DFT results

With HSE06, we obtain for Co6SiSb in P4/mmm (remark: doubtful) a calculated bandgap of 0.00 eV.
Calculations on silver aluminium oxide in Pna21 (biaxially strained by -0.5% in the (001) plane) with HSE06 yield a calculated bandgap of 2.41 eV. Experimentally, unstrained AgAlO2 (Pna21) has a band gap of 2.95 eV (powder).
With HSE06, we obtain for Ba2SnBi2 in Immm a calculated bandgap of 0.00 eV.
Calculations on Ga7N3P3As in Imm2 with HSE06 yield a calculated bandgap of 0.64 eV.
Calculations on Mn3Fe2Co2 in R3m with HISS yield a calculated bandgap of 0.00 eV.
With PBEsol, we obtain for RhPtAgAl in F-43m (at 15 GPa) a calculated bandgap of 0.00 eV.
With DD-r2SCANH, we obtain for C4HN5 in P21/c (+0.8% biaxial strain in the (010) plane) a calculated bandgap of 6.95 eV.
Calculations on Hg2ZnSb2 in P3m1 (-0.5% biaxial strain in the (0001) plane) with r2SCAN yield a calculated bandgap of 0.00 eV.
Calculations on Ti6In2O in Fm-3m with HSE06 yield a calculated bandgap of 0.39 eV.
With HSE06+D3(BJ), we obtain for LuSe5 in Cmcm (biaxially strained by +3% in the (010) plane) a calculated bandgap of 0.00 eV.
Calculations on Mg2Sn5S5Se2 in R3m ((10-10) in-plane biaxial strain of -2.4%, no out-of-plane cell relaxation) with HSE06 yield a calculated bandgap of 0.00 eV.
With HSE06, we obtain for CsMoSeO6 in P312 a calculated bandgap of 0.00 eV.
Calculations on Sr4PdCuZn2 in P-6m2 with vdW-DF3-opt2 yield a calculated bandgap of 0.00 eV.
Calculations on Ag2Se3 in R-3m with optPBE-vdW yield a calculated bandgap of 0.00 eV.
With r2SCAN+D4, we obtain for AgCu2GaTe4 in I-42m a calculated bandgap of 0.00 eV.
Calculations on La2GeBr2 in P-3m1 with HSE06+D3(BJ) yield a calculated bandgap of 0.69 eV.
Calculations on tetradymite-type Sb2SeTe2 with rev-vdW-DF2 yield a calculated bandgap of 0.00 eV. Measurements on it find a band gap of 0.34 eV (296 K, optical transmission).
Calculations on In2TiN3 in Cmmm with LDA yield a calculated bandgap of 0.00 eV.
With PBEsol+SOC, we obtain for plutonium antimonide in P4/mmm a calculated bandgap of 0.00 eV.
With HSE06, we obtain for MgPb3S2Se2 in R-3m a calculated bandgap of 0.64 eV.
With HSE06, we obtain for Au2AgPd2Zn2 in C2/m a calculated bandgap of 0.00 eV.
With HSE06, we obtain for MgBi2O4 in C2/m a calculated bandgap of 2.82 eV.
Calculations on Sc3Rh2Pt in P4/mmm (biaxially strained by -3% in the (001) plane) with PBEsol+DMFT yield a calculated bandgap of 0.00 eV.
With QSGW, we obtain for Al2Ti2O7 in C2/m a calculated bandgap of 6.40 eV.
Calculations on TiPt3Al5 in Imm2 (+3% uniaxial strain along [100], other dimensions held) with LAK yield a calculated bandgap of 0.00 eV.
With HSE06, we obtain for Sr3CoPtO6 in R-3c a calculated bandgap of 2.72 eV.
Calculations on Mn2PdNi6 in C2/m with PBEsol+DMFT yield a calculated bandgap of 0.00 eV.
With LDA, we obtain for TiPd2Cu4 in C2/m a calculated bandgap of 0.00 eV.
With HSE06, we obtain for TiCr5Tl2 in P-4m2 a calculated bandgap of 0.00 eV.
Calculations on ordered Mg0.4Hg0.6Te in I-4m2 with revM06 yield a calculated bandgap of 2.32 eV.
Calculations on Al6SbAs5 in R3 with PBEsol yield a calculated bandgap of 1.30 eV.
Calculations on C16H12Te2 in P21 with r2SCANh yield a calculated bandgap of 2.77 eV.